Computed values

Cd4ZnO5 (No. 160) by DFT (r2SCAN) -> density 6.44 g/cm³, energy above competing phases 110 meV/atom, cohesive energy 3.22 eV/atom
Ba3Nb16O23 (No. 65) by r²SCAN, at 300 K with vibrations -> volume at 300 K with vibrations by r2SCAN 13.11 Å³ per atom
Y5Bi4Te (No. 87), (001) surface by r²SCAN+rVV10 -> work function 3.56 eV
LiZn3Se4 (No. 121), (100) surface by r²SCAN+rVV10 -> ionization energy 4.96 eV
Nd2Rh4Sn3 (No. 64) by DFT (r2SCAN) (remark: 4f moments left out) -> net moment 0.00 μB/atom
Sc2BiSe (No. 166) by r²SCAN+rVV10 -> spin polarisation of the current, negative for the minority spin 0.00 %, root-mean-square Fermi velocity 4.89 10⁵ m/s, lowest plasma frequency of any direction 2.92 eV, resistivity times mean free path 18.1 10⁻¹⁶ Ω m², resistivity times mean free path, along the best axis 15.4 10⁻¹⁶ Ω m², resistivity times mean free path, along the worst axis 28.3 10⁻¹⁶ Ω m²
ZnMo2O7 (No. 4) by TASK -> calculated excess of the least direct gap over the band gap in TASK 0.00 eV
lanthanum copper oxytelluride (No. 129), temperature: 600, bands: hse06, doping: 19 by Boltzmann transport with scattering in proportion to the density of states (r²SCAN's bands fitted to HSE06's, with spin-orbit coupling) -> Seebeck coefficient with 10¹⁹ electrons per cm³ at 600 K, with scattering in proportion to the density of states -259 μV/K, Seebeck coefficient with 10¹⁹ holes per cm³ at 600 K, with scattering in proportion to the density of states 260 μV/K
Rh4Cu (R-3m) by DFT (r2SCAN) -> ratio of the second-greatest to the greatest of the three principal plasma energies 1, share of sunlight that a flat surface absorbs 18 %, transmittance of daylight through a film 10 nm thick 13 %, plasmonic quality −ε1/ε2 at 633 nm 1.18, reflectance at 633 nm 81 %, contrast of the reflectance between polarisations at 633 nm 1 points
BaPdSi3 (No. 107) by DFT (r2SCAN) -> net moment 0.00 μB/atom
La2SnO5 (Pnma) by hybrid DFT (HSE06) -> energy of formation -2.86 eV/atom
GaAl3N4 (Cm) by DFT (r2SCAN) -> lattice thermal conductivity along a at 300 K by the Boltzmann equation in r2SCAN 126.48 W/(m K), lattice thermal conductivity along b at 300 K by the Boltzmann equation in r2SCAN 173.15 W/(m K), lattice thermal conductivity along c at 300 K by the Boltzmann equation in r2SCAN 140.45 W/(m K), free path beyond which half of the heat is carried at 300 K by the Boltzmann equation in r2SCAN 569.5 nm, mean lattice thermal conductivity with one isotope of each element at 300 K by the Boltzmann equation in r2SCAN 150.92 W/(m K), share of the heat-carrying phonons' scattering that is by four-phonon collisions at 300 K by the Boltzmann equation in r2SCAN 1.9 %
Sr3Sc4O9 (No. 146) by G0W0 from r²SCAN -> complexity factor of the holes by G0W0 0.9, hole mass by G0W0, in the lightest direction 4.67 mₑ, hole mass by G0W0, in the heaviest direction 13.31 mₑ, assured complexity factor of the holes by G0W0 0.9, assured density-of-states mass of the holes by G0W0 3.92 mₑ
Ca3Ga2Sn2GeO12 (I41/acd) by Boltzmann equation in r²SCAN -> share of the lattice thermal conductivity that is tunnelling between modes at 300 K by the Boltzmann equation in r2SCAN 12.51 %, mean width of the phonons, as a share of their frequency, at 300 K by the Boltzmann equation in r2SCAN 1.29 %
Ta12MoO33 (No. 5), (10-1) surface by DFT (r2SCAN) -> surface energy 1.00 J/m2
Y3InN2 (P63/mmc) by DFT (r2SCAN) -> resistivity at 300 K of a square wire 8 nm wide in r2SCAN, with any correction for spin-orbit coupling 35.9 μΩ cm, Drude lifetime of the electrons at 300 K 9.2 fs, phonon-limited resistivity at 77 K by Ziman's formula in r2SCAN, with any correction for spin-orbit coupling 6.90 μΩ cm, plasma energy in r2SCAN 3.89 eV, rise of the phonon-limited resistivity with temperature at 300 K in r2SCAN, with any correction for spin-orbit coupling 0.360 % per K, ratio of the highest to the lowest resistivity by direction in r2SCAN, with any correction for spin-orbit coupling 16.02
ZrBi (No. 63) by r²SCAN+D4 -> energy of formation -0.49 eV/atom
In3Ga5O12 (No. 230) by DFT (r2SCAN) -> electrons' distance to the next band at their edge 2.65 eV, holes' least distance to the next band, among the states near their edge 0.00 eV, hole mass in the lightest direction 8.01 mₑ, hole mass in the heaviest direction 8.01 mₑ, distance from the holes' edge to the other spin's 0.00 eV, holes' distance to the next band at their edge 0.02 eV
Dy5Ru2Te2 (No. 63) by DFT (r2SCAN) -> energy of formation -0.90 eV/atom
W17O47 (No. 10) by r²SCAN+U -> density 7.42 g/cm³, energy above competing phases -10 meV/atom, states at Fermi level 0.06 per eV per atom
Sr2Hf7O16 (No. 148) by DD-r²SCANH with spin-orbit coupling -> calculated band gap 7.11 eV
Ti2Sn3O10 (Cmm2) by DFT (r2SCAN) -> volume 11.4 Å³/atom
chalcopyrite lithium gallium ditelluride by evGW0 from r²SCAN -> least direct gap by evGW0 3.10 eV; vs observed: band gap 2.41 eV
Sc4SbTe3 (No. 65) by r²SCAN+rVV10 -> volume 25.3 Å³/atom
Mg2CdSe3 (Cc) by HSE06, with r²SCAN's spin-orbit correction -> calculated band gap in the photodiode 2.77 eV
Fe3Ni2 (I4/mmm) by DFT (r2SCAN) -> volume 11.3 Å³/atom
olivine-type Ca2GeS4, (201) surface by r²SCAN+rVV10 -> surface energy 0.69 J/m2
ZnGa10O16 (No. 160) by DFT (r2SCAN) -> lattice thermal conductivity along a at 300 K by the Boltzmann equation in r2SCAN 13.26 W/(m K), lattice thermal conductivity along b at 300 K by the Boltzmann equation in r2SCAN 13.26 W/(m K), lattice thermal conductivity along c at 300 K by the Boltzmann equation in r2SCAN 13.55 W/(m K), free path beyond which half of the heat is carried at 300 K by the Boltzmann equation in r2SCAN 104.3 nm, mean lattice thermal conductivity with one isotope of each element at 300 K by the Boltzmann equation in r2SCAN 13.49 W/(m K), share of the heat-carrying phonons' scattering that is by four-phonon collisions at 300 K by the Boltzmann equation in r2SCAN 3.5 %
GeBrF (No. 62) by r²SCAN+rVV10 -> bulk modulus 16 GPa
Gd3CuO6 (Amm2) by r²SCAN+U -> bulk modulus 137 GPa
Sc2NiSi (No. 11), (012) surface, spin-unpolarized by r²SCAN+rVV10 -> work function 3.49 eV
TaSe5 (No. 63) by r²SCAN+D4 -> density 6.34 g/cm³, energy above competing phases 71 meV/atom, states at Fermi level 0.24 per eV per atom